Computed values

r²SCAN+rVV10 run on β-MnO2 in P42/mnm finished: near-Fermi-level density of states (DOS, window half-width ≈ 0.4 eV) = 0.044 states/eV per atom, highest spin moment of any atom = 2.370 μB [expt.: ordered moment 2.34 μB (rutile, for Mn, neutron scattering)]
DFT (LDA) run on Nb₄IrPd₃Si₄ in Pm, neutral palladium-on-niobium antisite (site 2 of 4), 24-atom simulation cell finished: near-Fermi-level density of states (DOS, window half-width ≈ 0.4 eV) = 0.536 states/eV per atom
SOGGA run on CaFe2Al3 in Cmcm finished: near-Fermi-level density of states (DOS, window half-width ≈ 0.4 eV) = 0.661 states/eV per atom, DOS spin polarization near EF = -19.20 %, highest spin moment of any atom = 1.349 μB
vdW-DF-cx run on Ba2NiP in R3m, La substituting for Ba (site 2 of 2), 1 in 14 finished: near-Fermi-level density of states (DOS, window half-width ≈ 0.4 eV) = 0.620 states/eV per atom
r²SCAN+SOC run on rock-salt ScSe in Fm-3m, rhenium at the scandium position, x_Re = 6.25% finished: near-Fermi-level density of states (DOS, window half-width ≈ 0.4 eV) = 0.561 states/eV per atom
HISS run on CrFe5Ni6 in C2/m, neutral Ni-on-Fe antisite (next to 4 Fe and 8 Ni), 24-atom cell (remark: doubtful: the cells may be in different spin or electronic states, so their differences needn't come from the stated change) finished: near-Fermi-level density of states (DOS, window half-width ≈ 0.4 eV) = 0.215 states/eV per atom, DOS spin polarization near EF = -3.85 %, cell spin magnetic moment = 46.39 μB, highest spin moment of any atom = 3.530 μB
DFT-HSE06 run on BaMgAg₂In in I-4m2, strontium at the barium position, substitution level 1/5 finished: near-Fermi-level density of states (DOS, window half-width ≈ 0.4 eV) = 0.473 states/eV per atom
vdW-DF-cx run on ZrNbCN in Pmm2, selenium at the nitrogen position (next to 4 Nb and 2 Zr), substitution level 1/8 finished: near-Fermi-level density of states (DOS, window half-width ≈ 0.4 eV) = 0.286 states/eV per atom
DFT-HSE06 run on Y2Sc2BBr5 in C2/m finished: near-Fermi-level density of states (DOS, window half-width ≈ 0.4 eV) = 0.303 states/eV per atom
DFT-HSE06 run on RhPt₂Zn₄ in I4/mmm, aluminum at the zinc position, x_Al = 12.5% finished: near-Fermi-level density of states (DOS, window half-width ≈ 0.4 eV) = 0.225 states/eV per atom
HISS run on D88 Zr₅Si₃, ruthenium at the zirconium position (8-fold site), x_Ru = 10% finished: near-Fermi-level density of states (DOS, window half-width ≈ 0.4 eV) = 0.361 states/eV per atom
SOGGA run on Mn₃Pd₄In in I4/mmm, gallium at the indium position, substitution level 1/4 finished: near-Fermi-level density of states (DOS, window half-width ≈ 0.4 eV) = 0.405 states/eV per atom, DOS spin polarization near EF = 0.52 %, cell spin magnetic moment = 0.111 μB, highest spin moment of any atom = 3.798 μB
DFT-r2SCAN run on NbRu2Al in Fm-3m, Pb substituting for Nb, 1 in 8 finished: near-Fermi-level density of states (DOS, window half-width ≈ 0.4 eV) = 0.263 states/eV per atom
DFT-r2SCAN run on Mg3In in P63/mmc, Ge substituting for In, 1 in 12 finished: near-Fermi-level density of states (DOS, window half-width ≈ 0.4 eV) = 0.403 states/eV per atom
DFT-HSE06 run on Sr₂TiCrO₆ in Fm-3m, neutral vacancy on the oxygen sublattice, 40-atom simulation cell (remark: doubtful: the run may have ended in a false, metastable or unconverged electronic or spin state) finished: near-Fermi-level density of states (DOS, window half-width ≈ 0.4 eV) = 0.084 states/eV per atom, DOS spin polarization near EF = 100 %, highest spin moment of any atom = 2.288 μB
r²SCAN+D3(BJ) run on La2Pd6B in R-3m, C substituting for B, 1 in 4 finished: near-Fermi-level density of states (DOS, window half-width ≈ 0.4 eV) = 0.307 states/eV per atom
DFT-r2SCAN run on TiV₅Ag₈ in Amm2 (remark: doubtful) finished: near-Fermi-level density of states (DOS, window half-width ≈ 0.4 eV) = 0.713 states/eV per atom, DOS spin polarization near EF = 21.78 %, highest spin moment of any atom = 2.361 μB
HISS run on Mo₄Fe₃ in Cmmm, neutral vacancy on the molybdenum sublattice (15-fold site), 42-atom simulation cell finished: near-Fermi-level density of states (DOS, window half-width ≈ 0.4 eV) = 0.501 states/eV per atom, DOS spin polarization near EF = 0.41 %, cell spin magnetic moment = 1.543 μB, highest spin moment of any atom = 3.094 μB
r²SCAN+rVV10 run on VWN₂ in P3m1, titanium at the vanadium position (site 3 of 3), substitution level 1/12 finished: near-Fermi-level density of states (DOS, window half-width ≈ 0.4 eV) = 0.401 states/eV per atom
r²SCAN+rVV10 run on Li2NiCuO4 in P2/m finished: near-Fermi-level density of states (DOS, window half-width ≈ 0.4 eV) = 0.160 states/eV per atom
DFT-HSE06 run on Ni₂B in I4/mcm, chlorine at the boron position, substitution level 1/8 finished: near-Fermi-level density of states (DOS, window half-width ≈ 0.4 eV) = 0.313 states/eV per atom
rev-vdW-DF2 run on CaCuBi in P4/nmm, antimony at the bismuth position, substitution level 1/8 finished: near-Fermi-level density of states (DOS, window half-width ≈ 0.4 eV) = 0.171 states/eV per atom
DFT-PBEsol run on EuSeO₃Cl in Pnma, neutral vacancy on the oxygen sublattice (2-fold site), 24-atom simulation cell finished: near-Fermi-level density of states (DOS, window half-width ≈ 0.4 eV) = 1.401 states/eV per atom, DOS spin polarization near EF = 96.06 %, cell spin magnetic moment = 26 μB, highest spin moment of any atom = 6.306 μB
PBEsol+U run on AmCl₃ in P6₃/m, neutral vacancy on the americium sublattice, 24-atom simulation cell (remark: doubtful) finished: near-Fermi-level density of states (DOS, window half-width ≈ 0.4 eV) = 0.852 states/eV per atom, DOS spin polarization near EF = 43.69 %